First-principles data

Q: What does PBE+U give for Ca2MnGaF9 in P21?
A: The unit-cell parameter a is 5.713 angstrom, the lattice parameter b is 7.272 angstrom, the unit cell dimension c is 8.709 angstrom and the conventional unit-cell parameter β is 93.80 deg.

Q: What does PBEsol give for ordered Zr<sub>0.5</sub>Ti<sub>0.5</sub>O<sub>2</sub> in Cm, #8 (biaxially strained by +3% in the (001) plane)?
A: The unit-cell parameter a is 13.04 angstrom, the lattice parameter b is 4.011 angstrom, the unit cell dimension c is 9.005 angstrom, the ρ is 4.121 g/cm3, the mean nearest-neighbour (NN) spacing is 1.910 angstrom and the shortest center-to-vertex distance in the O coordination polyhedron is 1.761 angstrom.
As measured, unstrained Zr0.5Ti0.5O2 (orthorhombic, Pbcn) has a density of 5.15 g/cm³ (theoretical density from unit cell).

Q: What does PBE give for ordered In<sub>0.25</sub>Al<sub>0.75</sub>N in P3m1, #156?
A: The unit-cell parameter a is 3.230 angstrom, the unit cell dimension c is 10.55 angstrom, the ρ is 4.389 g/cm3 and the mean nearest-neighbour (NN) spacing is 1.926 angstrom.

Q: What does PBEsol give for FeCoSi4 in R-3m (+1.2% uniaxial strain along [1-100])?
A: The unit-cell parameter a is 3.808 angstrom, the unit cell dimension c is 18.44 angstrom, the ρ is 4.931 g/cm3, the mean nearest-neighbour (NN) spacing is 2.313 angstrom, the shortest center-to-vertex distance in the Fe coordination polyhedron is 2.316 angstrom and the longest Fe bond length in the first coordination shell is 2.320 angstrom.

Task: estimate the PBE+U result for PrMnGeO<sub>5</sub> in P-1, #2.
Answer: unit-cell parameter a 5.724 angstrom, lattice parameter b 5.816 angstrom and unit cell dimension c 7.050 angstrom

Task: estimate the PBE result for Sn<sub>2</sub>Ni<sub>3</sub>Tb in P-62m.
Answer: unit-cell parameter a 9.276 angstrom and unit cell dimension c 4.255 angstrom

Task: estimate the PBEsol result for the Co-Pt-Pd compound Co<sub>2</sub>PtPd in Pmmm, #47.
Answer: unit-cell parameter a 2.639 angstrom, lattice parameter b 3.671 angstrom, unit cell dimension c 5.282 angstrom, ρ 13.61 g/cm3 and mean nearest-neighbour (NN) spacing 2.615 angstrom

Task: estimate the PBEsol result for Cu6Zn in R-3m (+3% biaxial strain in the (0001) plane).
Answer: unit-cell parameter a 2.629 angstrom, unit cell dimension c 42.47 angstrom, ρ 8.750 g/cm3, mean nearest-neighbour (NN) spacing 2.519 angstrom, shortest center-to-vertex distance in the Zn coordination polyhedron 2.575 angstrom and longest Zn bond length in the first coordination shell 2.629 angstrom

Q: What does PBEsol give for the sodium barium nitride NaBa<sub>3</sub>N in P6<sub>3</sub>/mmc, #194?
A: The unit-cell parameter a is 8.358 angstrom, the unit cell dimension c is 6.858 angstrom, the ρ is 3.594 g/cm3, the mean nearest-neighbour (NN) spacing is 2.999 angstrom, the shortest center-to-vertex distance in the Ba coordination polyhedron is 2.701 angstrom and the longest Ba bond length in the first coordination shell is 2.701 angstrom.
Experiment gives it a = 8.441 Å.

Q: What does PBE give for the iridium cobalt nickel silicide Ir<sub>2</sub>CoNi<sub>5</sub>Si<sub>8</sub> in Pm, #6 (+2% strain applied along the [010] axis)?
A: The unit-cell parameter a is 5.219 angstrom, the lattice parameter b is 3.405 angstrom, the unit cell dimension c is 11.60 angstrom, the ρ is 7.747 g/cm3, the mean nearest-neighbour (NN) spacing is 2.309 angstrom and the shortest center-to-vertex distance in the Co coordination polyhedron is 2.269 angstrom.

Task: estimate the PBE result for AuScSbCl in R3m, #160 (at 1.5 GPa).
Answer: unit-cell parameter a 4.444 angstrom, unit cell dimension c 18.16 angstrom, ρ 6.400 g/cm3 and mean nearest-neighbour (NN) spacing 2.729 angstrom

Task: estimate the PBE result for Cs3BiSbCl9 in P3m1.
Answer: unit-cell parameter a 7.850 angstrom, unit cell dimension c 9.573 angstrom, ρ 3.408 g/cm3 and mean nearest-neighbour (NN) spacing 2.893 angstrom

Task: estimate the PBEsol result for the niobium molybdenum oxide NbMoO<sub>5</sub> in Amm2, #38 (biaxially strained by +1% in the (010) plane).
Answer: unit-cell parameter a 3.833 angstrom, lattice parameter b 3.809 angstrom, unit cell dimension c 12.99 angstrom, ρ 4.707 g/cm3, mean nearest-neighbour (NN) spacing 1.903 angstrom and shortest center-to-vertex distance in the O coordination polyhedron 1.823 angstrom

Q: What does r2SCAN+D3(BJ) give for ordered Hf<sub>0.25</sub>Zr<sub>0.25</sub>Ti<sub>0.5</sub>Se<sub>2</sub> in P2/m, #10?
A: The unit-cell parameter a is 6.343 angstrom, the lattice parameter b is 3.665 angstrom, the unit cell dimension c is 12.18 angstrom, the ρ is 5.850 g/cm3, the mean nearest-neighbour (NN) spacing is 2.611 angstrom and the conventional unit-cell parameter β is 90.01 deg.

Q: What does PBE+D3(BJ) give for the niobium tungsten molybdenum selenide NbW<sub>2</sub>MoSe<sub>8</sub> in Pmm2, #25?
A: The unit-cell parameter a is 3.314 angstrom, the lattice parameter b is 12.62 angstrom, the unit cell dimension c is 5.742 angstrom, the ρ is 8.216 g/cm3, the mean nearest-neighbour (NN) spacing is 2.538 angstrom and the shortest center-to-vertex distance in the W coordination polyhedron is 2.531 angstrom.

Q: What does r2SCAN give for Si<sub>4</sub>C<sub>3</sub>Ge in Amm2, #38 (+1.6% strain applied along the [010] axis)?
A: The unit-cell parameter a is 3.199 angstrom, the lattice parameter b is 6.768 angstrom, the unit cell dimension c is 9.395 angstrom, the ρ is 3.609 g/cm3, the mean nearest-neighbour (NN) spacing is 1.962 angstrom and the shortest center-to-vertex distance in the Ge coordination polyhedron is 2.228 angstrom.

Task: estimate the PBEsol result for ordered W<sub>0.5</sub>Mo<sub>0.5</sub>N in P-3m1, #164.
Answer: unit-cell parameter a 2.827 angstrom, unit cell dimension c 5.696 angstrom, ρ 12.96 g/cm3, mean nearest-neighbour (NN) spacing 2.165 angstrom, shortest center-to-vertex distance in the W coordination polyhedron 2.163 angstrom and longest W bond length in the first coordination shell 2.163 angstrom

Task: estimate the PBE result for CuGe3Te4 in Cmmm (-0.8% uniaxial strain along [001]).
Answer: unit-cell parameter a 8.296 angstrom, lattice parameter b 11.75 angstrom, unit cell dimension c 4.117 angstrom, ρ 6.555 g/cm3, mean nearest-neighbour (NN) spacing 2.888 angstrom and shortest center-to-vertex distance in the Ge coordination polyhedron 2.923 angstrom

Q: What does PBEsol give for magnesium germanium nitride in P3m1, #156 (biaxially strained by -1% in the (0001) plane)?
A: The unit-cell parameter a is 3.177 angstrom, the unit cell dimension c is 5.395 angstrom, the ρ is 4.400 g/cm3, the mean nearest-neighbour (NN) spacing is 1.868 angstrom, the shortest center-to-vertex distance in the Ge coordination polyhedron is 1.755 angstrom and the longest Ge bond length in the first coordination shell is 1.984 angstrom.
In the lab, unstrained MgGeN2 (Pna21) shows a density of 4.41 g/cm³ (X-ray density, X-ray powder diffraction).

Task: estimate the PBEsol result for Co<sub>3</sub>Pd<sub>2</sub>Ge<sub>2</sub>Si<sub>3</sub> in Cmmm, #65.
Answer: unit-cell parameter a 3.795 angstrom, lattice parameter b 26.52 angstrom, unit cell dimension c 2.624 angstrom, ρ 7.788 g/cm3, mean nearest-neighbour (NN) spacing 2.366 angstrom and shortest center-to-vertex distance in the Ge coordination polyhedron 2.383 angstrom

Q: What does PBEsol give for the cesium lithium indium bromide Cs<sub>2</sub>LiInBr<sub>6</sub> in Fm-3m, #225 (at 1.5 GPa)?
A: The unit-cell parameter a is 10.58 angstrom, the ρ is 4.861 g/cm3, the mean nearest-neighbour (NN) spacing is 2.860 angstrom and the average distance from the Li site to its 6 nearest neighbors is 2.637 angstrom.

Task: estimate the PBEsol result for In<sub>2</sub>GeSiO<sub>7</sub> in Cm, #8 (biaxially strained by -0.75% in the (001) plane).
Answer: unit-cell parameter a 6.550 angstrom, lattice parameter b 8.705 angstrom, unit cell dimension c 4.878 angstrom, ρ 5.391 g/cm3, mean nearest-neighbour (NN) spacing 1.762 angstrom and shortest center-to-vertex distance in the In coordination polyhedron 2.087 angstrom

Q: What does PBE+D3(BJ) give for SrH<sub>4</sub>O<sub>3</sub> in Pmc2<sub>1</sub>, #26?
A: The unit-cell parameter a is 3.675 angstrom, the lattice parameter b is 6.130 angstrom, the unit cell dimension c is 6.629 angstrom, the ρ is 3.106 g/cm3, the mean nearest-neighbour (NN) spacing is 1.196 angstrom and the shortest center-to-vertex distance in the H coordination polyhedron is 0.975 angstrom.

Task: estimate the PBE+D3(BJ) result for NbWSe<sub>3</sub>Te in P3m1, #156.
Answer: unit-cell parameter a 3.390 angstrom, unit cell dimension c 13.00 angstrom, ρ 8.226 g/cm3 and mean nearest-neighbour (NN) spacing 2.598 angstrom